First-principles data

Calculations on rhombohedral sodium niobate in R3c, #161 (+1.5% uniaxial strain along [0001]) with DFT (PBE) yield a length of lattice vector a of 5.523 Å, a unit-cell edge length c of 14.11 Å, a crystallographic density Dx of 4.383 g/cc, a mean nearest-neighbour (NN) spacing of 1.998 Å, a shortest bond length from O to its first coordination sphere of 1.887 Å and a longest O–neighbour distance in the first coordination sphere of 1.887 Å. In the lab, unstrained NaNbO3 (Pbcm) shows a density of 4.57 g/cm³ (theoretical (X-ray) density). In the lab, unstrained NaNbO3 (R3c) shows a = 5.481, c = 13.685 Å (12 K, neutron powder diffraction). Calculations on monoclinic In7Cu2Ag2Au in P2, #3 (at 4 GPa) with DFT-LDA yield an electronic density of states near the Fermi level (within about 0.4 eV) of 0.349 states/eV per atom. With r2SCAN+SOC, we obtain for trigonal Pb3Sn in P3m1, #156 (remark: doubtful) an electronic DOS g(EF) of 0.229 states/eV per atom. With DFT (PBE), we obtain for cubic ordered BaTe0.25Se0.75 in Pm-3m, #221 an effective mass of electrons of 0.41 mₑ. Calculations on monoclinic Ni7Fe in C2/m, #12 with DFT (PBE) yield a net magnetization of 0.89 μB per atom. Calculations on hexagonal Al3Ni2Y in P6/mmm, #191 (-4.5% biaxial strain in the (11-20) plane) with DFT (PBEsol) yield an elastic strain energy of 53.63 meV/atom and an average in-plane normal stress (+ tensile, − compressive) of -12.81 GPa. With HSE06@PBE, we obtain for MgGeO2 in Amm2 (at 5 GPa) a calculated minimum direct band gap of 2.010 eV. Calculations on delafossite CuAlO2 in R-3m with DFT (PBEsol) yield an average volume per atom of 9.9 Å³/atom. When CuAlO2 (R-3m) is measured, the volume is 10.04 Å³/atom (diffraction). With PBE+D3(BJ), we obtain for SnZnO2 in P4mm (remark: doubtful) an effective mass of electrons of 0.32 mₑ. With GFN1-xTB (tight binding), we obtain for tetragonal Ti8Li3O16 in P-4m2, #115 (-1.5% uniaxial strain along [001]) an electronic density of states near the Fermi level (within about 0.4 eV) of 0.436 states/eV per atom, an elastic strain energy of 0.573 meV/atom and a uniaxial stress (tension positive) of -1.397 GPa. With DFT (PBEsol), we obtain for monoclinic GaInO3 a calculated band gap of 1.62 eV. Measurements on it find a band gap of 3.3 eV (β-Ga2O3 type, approximate). Calculations on tetragonal ordered Sc0.75Al0.25N in P4/mmm, #123 (+2.4% uniaxial strain along [110], other dimensions held) with DFT (PBEsol) yield an elastic strain energy of 6.920 meV/atom and a uniaxial stress (tension positive) of 8.638 GPa.